Simulation summary

When the (010) facet of ordered Cd0.2Hg0.8S (space group Cm) (4.2-Å-thick slab) is calculated with HSEsol, the CBM depth below vacuum is 3.99 eV.
We ran HISS on Y5CuGa4 (space group P4/mmm) and found that its computed E_gap is 0.00 eV.
We ran DFT (PBEsol) on neutral interstitial Hf in Hf5Ga2N3 (space group R-3m) (supercell of 40 atoms) and found that its near-Fermi-level density of states (DOS, window half-width ≈ 0.4 eV) is 0.387 states/eV per atom.
When Ag substituting for Sn in Ti2Sn (space group P63/mmc) (1 in 12) is calculated with HSE06 hybrid DFT (remark: doubtful), the substitutional energy is 1.79 eV.
We ran GAM on Na3CrO4 (space group I-42m) (remark: doubtful: it includes the strain energy of another functional's geometry) and found that its E_form is -1.56 eV/atom.
When Ni2B (space group I4/mmm) is calculated with BEEF-vdW, the mean atomic volume is 9.7 Å^3/atom. As measured, Ni2B (I4/mcm) has a volume of 8.82 Å³/atom (diffraction).
We ran r2SCAN meta-GGA on ordered ZnSe0.5Te0.5 (space group P3m1) and found that its lattice constant a is 4.161 Å, its length of lattice vector c is 6.838 Å, its ρ_calc is 5.463 g/cc, its average nearest-neighbor distance ⟨d_NN⟩ is 2.505 Å and its mean nearest-neighbour (NN) distance of zinc for a coordination number of 4 is 2.555 Å.
We ran r2SCAN meta-GGA on W substituting for Hf (site 1 of 2) in MgHf4Se8 (space group R-3m) (1 in 8) and found that its lattice constant a is 7.397 Å, its avg. dopant–NN distance (6 neighbors) is 2.658 Å and its ΔV/V (per-atom volumes) is -1.143 %.
We ran r2SCAN meta-GGA on WCo5Al4 (space group P4/mmm) and found that its mean atomic volume is 11.5 Å^3/atom.
We ran HSE06 hybrid DFT on Ag2Cu4BiAsSe8 (space group Amm2) and found that its mean atomic volume is 24.1 Å^3/atom.
We ran r2SCAN meta-GGA on a neutral vacant N site (3-fold site) in SrMg2WN4 (space group Pmn21) (supercell of 32 atoms) and found that its average outward movement of the atoms coordinating the defect site is 0.009 Å and its maximum host-atom displacement Δr_max is 0.159 Å.
When the (010) facet of Hf3ZrC2N2 (space group C2/m) (6.5-Å-thick slab) is calculated with r2SCAN meta-GGA, the surface energy σ is 3.34 J/m².
We ran r2SCAN meta-GGA on a neutral vacant Si site in LaNi4Si (space group Cmmm) (36-site supercell, all Δμ = 0 relative to the elemental phases) and found that its formation energy is 3.23 eV.
We ran r2SCAN meta-GGA on AgCuInGaTe4 (space group I-4) and found that its lattice constant a is 6.292 Å and its length of lattice vector c is 12.33 Å.
When Mo3S5Se (space group P3m1) is calculated with r2SCAN+rVV10, the lattice constant a is 3.196 Å and the length of lattice vector c is 18.74 Å.
When Zr2TiRuN4 (space group P21/m) is calculated with HSE06 hybrid DFT (remark: doubtful: it includes the strain energy of another functional's geometry), the E_form is -1.30 eV/atom.